DFT results

| Formula | Space group | Method | Volume [Å³ per atom] | expt. |
|---|---|---|---|---|
| Mg3ZnO2(NO3)(OH)3 | P21 | r²SCAN+rVV10 | 9 | - |
| ZrCl2 | P63/mmc | HSE06+D3 | 20 | ZrCl2 (R3m): volume = 21.33 Å³/atom (diffraction) |
| TiW2Re | Pmma | r2SCAN | 15 | - |
| YRh4B4 | P42/nmc | r2SCAN | 12 | volume = 11.59 Å³/atom (diffraction) |
| Ag2PbSe3 | Cmc21 | r²SCAN+rVV10 | 28 | - |
| Be2SiS4 | I-42m | r²SCAN+rVV10 | 17 | - |
| AgCuF5 | P-1 | r2SCAN | 13 | - |
| Bi2Nb3Te5 | I-43m | r²SCAN+rVV10 | 25 | - |